Computed values

[PBE] tetragonal perovskite BaTiO₃ (remark: without LO-TO splitting): highest zone-center phonon = 573 cm-1 [observed: highest zone-centre phonon 520 cm⁻¹ (tetragonal perovskite, powder, 300 K, Raman spectroscopy)]
[PBE] Al2PAs [Pm], +1.6% uniaxial strain along [010], other dimensions held (remark: without LO-TO splitting): highest zone-center phonon = 415 cm-1
[PET-OMat-S (machine-learned potential)] tetragonal WO3 [P4/ncc] (remark: without LO-TO splitting): highest zone-center phonon = 1012 cm-1
[PBE] TaSe₂, atomically thin sheet, +2% in-plane uniaxial strain perpendicular to the shortest lattice vector, other dimensions fixed (remark: without LO-TO splitting): highest zone-center phonon = 248 cm-1
[PBEsol] ordered Ge₀.₈₇₅Si₀.₁₂₅ [P3m1, #156], ε_biax = +2% in the (0001) plane (remark: without LO-TO splitting): highest zone-center phonon = 384 cm-1
[PET-OMat-S (machine-learned potential)] Mn₃Ru₃Sn₂ [P4mm, #99] (remark: without LO-TO splitting): highest zone-center phonon = 234 cm-1
[PBE] BaSrPI [R3m, #160] (remark: without LO-TO splitting): highest zone-center phonon = 215 cm-1
[SevenNet-l3i5 (machine-learned potential)] IrAg [Cmmm, #65] (remark: without LO-TO splitting): highest zone-center phonon = 170 cm-1
[MACE-MPA-0 (machine-learned potential)] Ac₂ZnSn [Fm-3m, #225], ε_biax = +1% in the (001) plane, all other strains zero (remark: without LO-TO splitting): highest zone-center phonon = 99 cm-1
[PBEsol] ordered ZnTe₀.₂₅Se₀.₇₅ [P-43m, #215] (remark: without LO-TO splitting): highest zone-center phonon = 205 cm-1
[PET-OMAD-S (machine-learned potential)] ordered Sc₀.₅In₀.₅N [P4/mmm, #123] (remark: without LO-TO splitting): highest zone-center phonon = 521 cm-1
[revPBE] wurtzite AlN [P63mc] (remark: without LO-TO splitting): highest zone-center phonon = 703 cm-1 [observed: AlN (F-43m): highest zone-centre phonon 646 cm⁻¹ (film, infrared spectroscopic ellipsometry)]
[GFN1-xTB (tight binding)] In₃PAs₂ [P3m1, #156], uniaxial [0001] strain of +2%, laterally clamped (remark: without LO-TO splitting): highest zone-center phonon = 319 cm-1
[EAM (force field)] TaW₅Mo₂ [Pm, #6] (remark: without LO-TO splitting): highest zone-center phonon = 256 cm-1
[PET-OMat-S (machine-learned potential)] Pt₄AgZnIn₂ [P4/mmm, #123] (remark: without LO-TO splitting): highest zone-center phonon = 185 cm-1
[PET-OMAD-S (machine-learned potential)] Si [P6₃/mmc, #194] (remark: without LO-TO splitting): highest zone-center phonon = 260 cm-1 [observed: Si (diamond cubic, Fd-3m): highest zone-centre phonon 520 cm⁻¹ (single crystal, micro-Raman)]